Computed values

| compound | space group | case | lab value | functional | remark | result |
|---|---|---|---|---|---|---|
| rhombohedral Zn₆NiIrBa₂ | R3̄m | -1% strain applied along the [11̄00] axis | - | DFT-r2SCAN | - | mean transverse strain ε_trans 0.382 % |
| AgNbWO6 | P-421m | - | - | DFT-PBEsol | - | onset of the high-absorption region (α ≥ 10/μm) 2.631 eV; optical reflectivity at a wavelength of 589 nm 26.18 %; refractive index at a wavelength of 589 nm 3.093; k at 589 nm 0.082; refractive index at a wavelength of 193 nm 1.601; k at 193 nm 1.000 |
| Ta4VW | C2/m | +2.25% shear strain between [010] and [001] | - | DFT-r2SCAN | - | average nearest-neighbor distance ⟨dNN⟩ 2.738 Å; distance from tantalum to the closest atom in its first coordination shell 2.736 Å; longest center-to-vertex distance in the Ta coordination polyhedron 3.342 Å |
| monoclinic C₁₄H₄S₁₂ | P2₁ | -0.8% strain applied along the [100] axis | - | HSE06+D3 | - | lattice parameter a 6.433 Å; lattice constant b 18.23 Å; cell parameter along the c axis 9.026 Å; density ρ 1.851 g/cm³; average nearest-neighbor distance ⟨dNN⟩ 1.432 Å; distance from sulfur to the closest atom in its first coordination shell 1.730 Å |
| L12 GaFe₃ | - | +1.5% [111] uniaxial strain, lateral dimensions fixed | unstrained GaFe3 (Fm-3m): ordered moment = 2.5 μB (for Fe) | PBEsol+SOC | - | density of states within about 0.2 eV of the Fermi energy 0.551 states/eV per atom; largest on-site spin moment 2.327 μ_B; maximum absolute m_orb over all atomic sites 0.060 μ_B |
| MgNa2SnTe4 | I-4 | - | - | PET-OMat-S (machine-learned potential) | doubtful: it relaxed to a cell whose proportions differ from the given one's by over 8% | formation enthalpy -0.64 eV per atom |
| tetragonal ZrCa₂O₄ | I4/mmm | - | - | evGW0@r2SCAN | - | calculated E_gap 5.25 eV |
| hexagonal Zn₃La₅ | P6₃/mcm | - | - | DFT-HSE06 | - | calculated E_gap 0.00 eV |
| rhombohedral CsHoSe₂ | R3̄m | - | - | DFT-PBEsol | - | formation enthalpy -1.67 eV per atom |
| orthorhombic Li₂RbBrCl₂ | Immm | - | - | HSE06+BSE | - | Eb (lowest direct exciton) 0.886 eV; E_opt (first bright exciton) 5.240 eV; real part of the complex refractive index at 589 nm with excitonic effects 1.828 |
| trigonal BaAt₂ | P3̄m1 | - | - | PET-MAD-S 1.6+D3(BJ) (machine-learned potential) | - | formation enthalpy -1.86 eV per atom |
| scheelite lutetium vanadate | - | - | LuVO4 (I41/amd): band gap = 3.87 eV (luminescence excitation spectra) | DFT-r2SCAN | - | calculated direct band gap 2.903 eV |
| IrAl8 | I4/mmm | -0.75% biaxial strain in the (110) plane | - | DFT-HSE06 | - | calculated E_gap 0.00 eV |
| trigonal FeLuKCl₆ | P312 | - | - | DFT-PBEsol | - | net spin moment 0.44 μ_B/atom |
| hexagonal PdZr₃Hf₃Sb₂ | P6̄2m | - | - | OFR2 | - | density of states within about 0.2 eV of the Fermi energy 0.617 states/eV per atom |
| hexagonal CuNiLa₂Ge₂ | P6̄m2 | - | - | MACE-MPA-0 (machine-learned potential) | - | c44 24.71 GPa; Poisson's ratio (Hill) 0.331; polycrystalline P-wave velocity 3.812 km s⁻¹; speed of sound (shear waves, polycrystal) 1.918 km s⁻¹; θD^el 228.4 K |